First-principles data

Within GLLB-SC, Br8 Pb3 Sn1 (space group P6̄m2) (remark: doubtful) is found to have an electron effective mass of 1.45 electron masses.

Within GLLB-SC, C2 Si1 Sn1 (space group P3m1) is found to have an electron effective mass of 0.41 electron masses.

CdGa2S4 (space group Fd-3m) was studied in PBEsol+D3 (remark: doubtful: the result may have an error that comes from the set-up or the analysis), where its electron effective mass equals 0.28 electron masses. Experimentally, CdGa2S4 (I-4) has an electron mass of 0.21 m_e (single crystal, along c, 10 K, analysis of measured exciton spectra).

Hf1 O4 Sn1 (space group Pmn2₁) (at 20 GPa) was studied in SCAN, where its electron effective mass equals 0.44 electron masses.

Cd1 Hg2 Mg2 Te5 (space group I4̄m2) (+1.5% biaxial strain in the (110) plane) was studied in LDA, where its electron effective mass equals 0.05 electron masses.

Cl6 Cs2 Hf1 W1 (space group P3̄m1) was studied in PBE, where its electron effective mass equals 0.12 electron masses.

Mg3Zn2O5 (space group R-3m) (at 4 GPa) was studied in PBE+U, where its electron effective mass equals 0.32 electron masses.

Within PBEsol, beta-InGaO₃ (+1.6% biaxial strain in the (001) plane) is found to have an electron effective mass of 0.20 electron masses.

Within PBE+D3(BJ), Pt2 S6 Sn1 (space group P3̄1m) (-1% biaxial strain in the (0001) plane) (remark: doubtful) is found to have an electron effective mass of 0.75 electron masses.

Mo2 S4 Se2 W1 (space group P3m1) was studied in rev-vdW-DF2, where its electron effective mass equals 0.66 electron masses.

F12 Na4 Pd1 Pt1 (space group R3̄m) was studied in SCAN, where its electron effective mass equals 2.76 electron masses.

Nb2O5 (space group P21/m) was studied in optB88-vdW (remark: doubtful), where its electron effective mass equals 1.01 electron masses. Measurements on Nb2O5 (α) find an electron mass of 4 m_e (oxygen-deficient, n-type, Seebeck effect).